First-principles data

At the PET-OMat-S (machine-learned potential) level, a neutral Mo vacancy in MoRu$_2$Co (space group No. 123) (32-atom cell, from the pure elements) shows a defect formation energy of 2.95 eV.
At the r²SCAN level, a (001)-oriented surface of rutile SnO$_2$ (space group No. 136) (6.4 Å film) (remark: doubtful: it includes the strain energy of another functional's geometry) shows a surface energy of 2.07 J/m2.
According to PBEsol, a (100)-oriented surface of V$_3$B$_2$ (space group No. 127) (5.7 Å film) has a density of states within about 0.2 eV of the Fermi level of 0.910 states/eV per atom.
According to PBE, Al$_2$O$_3$ (space group No. 148) has a lattice constant a of 4.850 Å, a lattice constant c of 13.56 Å, a density of 3.677 g/cm³, a mean distance to the nearest neighbour of 1.865 Å and a shortest distance between two atoms of 1.847 Å. As measured, Al2O3 (hexagonal, R-3c) has a density of 3970 kg/m³.
At the rSCAN level, the (010) surface of AgBi2S3Br (space group P21/m) (10.0 Å film) shows an electron affinity of 4.14 eV.
At the RPBE+D3 level, a Ga atom occupying a Zn lattice site (site 2 of 2) in Zn$_3$P$_2$S$_8$ (space group No. 118) (1 in 6) (remark: doubtful: it includes the strain energy of another functional's geometry) shows a substitution energy of 1.49 eV.
According to LDA, a (001)-oriented surface of Co$_2$NiCu$_2$ (space group No. 71) (6.2 Å film) (remark: doubtful: it includes the strain energy of another functional's geometry) has a surface energy of 3.84 J/m2.
At the r²SCAN level, LuSiGeNbO$_8$ (space group No. 119) shows a calculated band gap of 3.35 eV.
According to PBEsol, NbMoB$_4$ (space group No. 47) has a lattice constant a of 3.055 Å, a lattice constant b of 3.294 Å and a lattice constant c of 5.287 Å.
According to PBE, a (110)-oriented surface of α-Ge (4.0 Å film, hydrogen-capped) has a surface energy relative to the bulk and H2 molecules of 0.326 J/m².
At the r²SCAN level, a Bi atom occupying a Ge lattice site (site 1 of 3) in Ge$_3$SiO$_8$ (space group No. 47) (1 in 9) (remark: doubtful) shows a net spin moment of the cell of 0.332 μB and a largest spin moment on one atom of 0.082 μB.
According to PBEsol, a (11-20)-oriented surface of HfGa (space group No. 187) (6.2 Å film) has a density of states within about 0.2 eV of the Fermi level of 0.657 states/eV per atom.
At the r2SCAN+D3(BJ) level, a sheet of MoTe$_2$ (space group No. 11) (1 layer) (remark: doubtful: the average over energy may be far from the value at the Fermi level itself, and can even change the other way) shows a density of states within about 0.2 eV of the Fermi level of 0.175 states/eV per atom.
According to PET-OMat-S (machine-learned potential), TiWO$_4$ (space group No. 113) (remark: doubtful: it relaxed to a cell whose proportions differ from the given one's by over 8%) has a volume of 11.6 Å³/atom.
According to PBEsol, a (10-10)-oriented surface of BaCP$_2$ (space group No. 166) (4.5 Å film) has an electron affinity of 3.12 eV.
According to BLYP+U, CuO (space group No. 131) has a density of states within about 0.2 eV of the Fermi level of 0.501 states/eV per atom and a mean Fermi velocity of 3.377 10⁵ m/s.
At the PBEsol level, a (111)-oriented surface of L12 Fe$_3$Ga (4.2 Å film) shows a work function of 4.93 eV.
According to r2SCAN+D3(BJ), TiNb$_2$N$_3$ (space group No. 11) has a density of states within about 0.4 eV of the Fermi level of 0.369 states/eV per atom.
At the PBE level, cubic perovskite SrSnO$_3$ shows a volume of 14.2 Å³/atom. As measured, SrSnO3 (Pnma) has a volume of 13.13 Å³/atom (diffraction).
At the HSE06 level, Sc2InAlN4 (space group I-4m2) shows a calculated widest gap near the Fermi level of 2.600 eV and a calculated gap between filled and empty levels of 2.600 eV.
According to PBEsol, cubic GaP has a volume of 20.6 Å³/atom. Measurements on it find a volume of 20.24 Å³/atom (diffraction).
At the PBEsol level, In$_2$GaNAs$_2$ (space group No. 156) shows a density of states within about 0.4 eV of the Fermi level of 0.093 states/eV per atom.
At the HSE06@PBE level, a (100)-oriented surface of beta-AlGaO$_3$ (17.7 Å film) shows an ionization energy of 8.42 eV.
At the PBEsol level, a neutral Ti vacancy (next to 1 C and 5 N) in Ti4CN3 (space group Cmmm) (32-atom cell, from the pure elements) shows a defect formation energy of 4.60 eV.
According to r²SCAN, zincblende AlAs has a calculated widest gap near the Fermi level of 1.803 eV and a calculated gap between filled and empty levels of 1.803 eV. Experiment gives it a band gap of 2.2 eV (0 K).
According to PBE, a (111)-oriented surface of L12 AlCu$_3$ (space group No. 221) (6.4 Å film) (remark: doubtful) has a density of states within about 0.2 eV of the Fermi level of 0.538 states/eV per atom.
According to PBEsol, Zr$_2$CN (space group No. 123) has a density of states within about 0.4 eV of the Fermi level of 0.264 states/eV per atom.
According to rev-vdW-DF2, a neutral Hf vacancy in WHfS$_2$Te$_2$ (space group No. 187) (24-atom cell) has a mean outward shift of the defect site's first shell of neighbours of -0.058 Å and a largest shift of a host atom of 0.567 Å.
According to PBEsol, a (010)-oriented surface of HfZr$_5$N$_6$ (space group No. 12) (14.5 Å film) has a mean distance to the nearest neighbour of 2.209 Å, a distance between the film's outermost nuclei of 12.67 Å and a shortest distance between two atoms of 2.136 Å.
According to PET-OMAD-S+D3(BJ) (machine-learned potential), the (10-10) surface of AlGaN2 (space group R-3m) (4.3 Å film) has a surface energy of 3.52 J/m2.
At the r2SCAN+D3(BJ) level, a sheet of As (space group Cmce) (5 layers) shows a cleavage energy of 0.49 J/m2.
At the PBE level, Sn substituting for Al (site 4 of 6) in RuNiAl2 (space group P4mm) (8.33% Sn) shows a density of states within about 0.4 eV of the Fermi level of 0.431 states/eV per atom.